DFT results

crystal, space group, system, measured, method, cell volume per atom [Å³ per atom]
chalcopyrite AuInTe2, -, -, -, MACE-MPA-0 (machine-learned potential), 34
ZrSnPt6, Fm-3m, -, -, PET-OMAD-S (machine-learned potential), 16
CrMo2Ru6Si3, Immm, -, -, DFT (PBEsol), 13
KTlO2, P63/mmc, -, -, SevenNet-l3i5 (machine-learned potential), 16
AgZn2GaTe4, I-42m, -, -, r2SCAN meta-GGA, 30
Hf2Sn, Cmmm, -1% biaxial strain in the (100) plane, -, PET-OMat-S (machine-learned potential), 22
Sr4P2BrI, R-3m, -, -, r2SCAN meta-GGA, 33
C15 ZrCr2, Fd-3m, -, volume = 15.65 Å³/atom (diffraction), SCAN+rVV10, 15